Simulation summary

Pb<sub>3</sub>ZrTi<sub>2</sub>O<sub>9</sub> (P4/mmm, #123) was studied in HSEsol, where its calculated minimum direct band gap equals 2.918 eV.
Within GW (G₀W₀@PBE), HgZnS2 (P3m1) (-3.6% biaxial strain in the (0001) plane) is found to have a calculated minimum direct band gap of 0.931 eV.
rutile titanium dioxide (-1% (001) biaxial strain) was studied in HSE06 hybrid DFT, where its calculated minimum direct band gap equals 3.406 eV. In the lab, unstrained TiO2 (rutile, P42/mnm) shows a smallest direct gap of 3.2 eV.
SiSn (Imm2, #44) was studied in r2SCAN meta-GGA (remark: doubtful: the gap is so narrow that the bands may be crossed or inverted), where its calculated minimum direct band gap equals 0.368 eV.
Y<sub>2</sub>HfTiO<sub>7</sub> (Cm, #8) was studied in HSEsol, where its calculated minimum direct band gap equals 4.341 eV.
Within PBE0, HgZnSSe (P3m1, #156) (-3.6% (10-10) biaxial strain) (remark: doubtful: the step to a band edge, which was taken from another method's bands, may not hold here) is found to have a calculated minimum direct band gap of 1.362 eV.
rutile tin dioxide (shear strain of +1.12% between the [100] and [001] directions) was studied in GGA-PBEsol, where its calculated minimum direct band gap equals 0.876 eV. As measured, unstrained SnO2 (tetragonal, P42/mnm) has a band gap of 3.54 eV (300 K).
Within DFT-LDA, hafnium germanate (HfGeO<sub>4</sub>) (P-4m2, #115) (pressure: 3 GPa) is found to have a calculated minimum direct band gap of 1.310 eV.
Hf<sub>3</sub>ZrSe<sub>8</sub> (P2/m, #10) (+0.75% (100) biaxial strain) was studied in HSE06@PBE, where its calculated minimum direct band gap equals 1.167 eV.
Within HSE06 hybrid DFT, ZrTiO4 (P-4m2) (at 12 GPa) is found to have a calculated minimum direct band gap of 4.045 eV. Measurements on ZrTiO4 (alloy, Pbcn) at ambient pressure find a band gap of 3.65 eV (diffuse reflectance at room temperature).
Within HSE06@PBE, Mg<sub>2</sub>Zn<sub>2</sub>STe<sub>3</sub> (Pm, #6) (+1.6% (001) biaxial strain) is found to have a calculated minimum direct band gap of 1.354 eV.
Within GLLB-SC, GeSi<sub>2</sub>O<sub>6</sub> (C2, #5) (uniaxial [001] strain of +1.2%) is found to have a calculated minimum direct band gap of 8.229 eV.
Within GGA-PBEsol, HfSiO4 (Cmmm) (remark: doubtful) is found to have a calculated minimum direct band gap of 1.733 eV.
ZrSnSe4 (I-4) was studied in PBE+rVV10L, where its calculated minimum direct band gap equals 1.101 eV.
Within HSE06@PBE, PbSiCl<sub>6</sub> (C2, #5) (uniaxial [100] strain of -2.4%) is found to have a calculated minimum direct band gap of 4.728 eV.
Within GGA-PBEsol, a freestanding sheet of bismuth sulfide (Bi<sub>2</sub>S<sub>3</sub>) (uniaxial Δa/a<sub>0</sub> = +6%, with a the shortest lattice vector) is found to have a calculated minimum direct band gap of 1.181 eV.
alpha-sodium hydroxide (Cmcm, #63) (pressure: 6 GPa) was studied in GW (G₀W₀@PBE), where its calculated minimum direct band gap equals 6.755 eV.
Within HSE06 hybrid DFT, TaNb<sub>2</sub>VO<sub>10</sub> (Pm, #6) is found to have a calculated minimum direct band gap of 3.104 eV.
Within HSE06@PBE, beta-silicon nitride (P6<sub>3</sub>/m, #176) (uniaxial [0001] strain of +1.5%) is found to have a calculated minimum direct band gap of 5.742 eV. In experiments on unstrained Si3N4 (γ, spinel, Fd-3m), the band gap is 5.05 eV (direct).
Within GGA-PBE, Ba<sub>2</sub>ZrTiO<sub>6</sub> (P4mm, #99) (-1% (001) biaxial strain) is found to have a calculated minimum direct band gap of 2.426 eV.
Within mBJ, Sc<sub>2</sub>InAlO<sub>6</sub> (P-6m2, #187) is found to have a calculated minimum direct band gap of 4.524 eV.
LaY<sub>2</sub>AlO<sub>6</sub> (Cm, #8) was studied in HSE06@PBE, where its calculated minimum direct band gap equals 4.599 eV.
Cd<sub>6</sub>S<sub>3</sub>Se<sub>2</sub>Te (Cm, #8) (uniaxial [100] strain of +1%) was studied in HSE06@PBE, where its calculated minimum direct band gap equals 1.184 eV.
NaMgAs (P4/nmm, #129) (-2.4% (001) biaxial strain) was studied in GLLB-SC, where its calculated minimum direct band gap equals 2.656 eV.
InGaAl4N6 (Cm) ((100) plane strained biaxially by -0.8%) was studied in HSE06@PBE, where its calculated minimum direct band gap equals 3.730 eV.
Hg<sub>4</sub>MgSeTe<sub>4</sub> (I-4, #82) (uniaxial [110] strain of +1.5%) was studied in r²SCANh, where its calculated minimum direct band gap equals 0.470 eV.
wurtzite BAs (P63mc) (-1% biaxial strain in the (0001) plane) was studied in GW (G₀W₀@PBE), where its calculated minimum direct band gap equals 3.086 eV. When unstrained BAs (F-43m) is measured, the smallest direct gap is 4.12 eV (298 K, ellipsometry).
wurtzite zinc sulfide (P6<sub>3</sub>mc, #186) was studied in HSE06 hybrid DFT, where its calculated minimum direct band gap equals 3.304 eV. Measurements on it find a band gap of 3.91 eV (2H, 2 K, gap at Gamma).
Cd<sub>4</sub>ZnSe<sub>4</sub>Te (R3m, #160) (uniaxial [0001] strain of -2%) was studied in HSEsol, where its calculated minimum direct band gap equals 0.719 eV.
Within HSE06 hybrid DFT, wurtzite aluminum phosphide (P6<sub>3</sub>mc, #186) is found to have a calculated minimum direct band gap of 3.301 eV. In experiments on AlP (F-43m), the smallest direct gap is 3.6 eV (298 K, at zone centre).
Within DFT-LDA, Ga4 S2 Se1 Te1 (P3m1) is found to have a calculated minimum direct band gap of 0.284 eV.
La2ScAlO6 (Fm-3m) (on the lattice of La2FeAlO6) was studied in GGA-PBEsol, where its calculated minimum direct band gap equals 3.278 eV.